Computed values

| Compound | Space group | Case | Functional | Result | measured |
|---|---|---|---|---|---|
| GeIn<sub>2</sub>MgO<sub>5</sub> | P3m1, no. 156 | - | rev-vdW-DF2 | min. optical phonon freq. at Γ (imag. as negative) -116.3 1/cm | - |
| Ba3CaSe4 | P4/mmm | - | DFT-LDA | elastic stiffness c33 109.4 GPa; elastic stiffness c44 17.04 GPa; polycrystalline Poisson's ratio ν (Hill average) 0.262; polycrystalline P-wave velocity 4.026 km s⁻¹; polycrystalline transverse sound velocity 2.287 km s⁻¹; θ<sub>D</sub>^el 237.8 K | - |
| AsIn<sub>4</sub>PSb<sub>2</sub> | I-42m, no. 121 | - | GGA-PBEsol | energy relative to the ordered P-4m2 structure -6.254 meV/atom | - |
| CaLaMg<sub>6</sub> | P-6m2, no. 187 | - | PBEsol+U | near-Fermi-level density of states (DOS, window half-width ≈ 0.2 eV) 0.878 states/eV per atom; Hill shear modulus 7.11 GPa; E<sub>Hill</sub> 19.93 GPa; elastic stiffness c11 41.24 GPa; elastic stiffness c12 37.93 GPa; elastic stiffness c13 17.80 GPa | - |
| Cr<sub>3</sub>Pt | Pm-3m, no. 221 | - | GGA-PBEsol | min. optical phonon freq. at Γ (imag. as negative) 144.0 1/cm | - |
| Hg3S2Se | R3m | - | MACE-MPA-0 (machine-learned potential) | volume per atom 28.4 Å^3/atom | - |
| C<sub>2</sub>N<sub>3</sub>Ti<sub>5</sub> | Immm, no. 71 | +3% biaxial strain in the (001) plane | r²SCAN | near-Fermi-level density of states (DOS, window half-width ≈ 0.2 eV) 0.353 states/eV per atom; ΔE vs. the undeformed cell 32.46 meV/atom; average in-plane stress (σ<sub>xx</sub> + σ<sub>yy</sub>)/2 (tensile > 0) 17.13 GPa | - |
| kyanite (Al2SiO5) | P-1 | -3.6% biaxial strain in the (100) plane | r²SCAN | a 5.660 Å; cell length b 6.866 Å; lattice constant c 7.568 Å; mass density 3.872 g/cm3; mean distance to the closest neighbouring atom 1.693 Å; minimum distance from Al to its nearest neighbors 1.779 Å | Al2SiO5 (P-1): a = 7.126, b = 7.852, c = 5.572 Å (single crystal, single-crystal X-ray diffraction, on the paper's own axes); unstrained Al2SiO5 (kyanite, P-1): density = 3.68 g/cm³ (single crystal) |